Computed values

Experimentally, ZrBaO3 (Pm-3m) has a volume of 14.73 Å³/atom (diffraction). Calculations on cubic ZrBaO3 (space group Pm-3m) with PET-OMat-S (machine-learned potential) yield a cell volume per atom of 15.2 Å³/atom.
Calculations on monoclinic GaAlO3 (space group C2/m) with PBEsol yield a cell volume per atom of 10.1 Å³/atom.
Calculations on Nb3WMo3 (space group R3m) (+1% biaxial strain in the (0001) plane) with r2SCAN yield a cell volume per atom of 17.3 Å³/atom.
As measured, unstrained TaAlO4 (C2/m) has a volume of 11.73 Å³/atom (diffraction). Calculations on TaAlO4 (space group C2/m) ((001) in-plane biaxial strain of -2%) with PBEsol yield a cell volume per atom of 11.5 Å³/atom.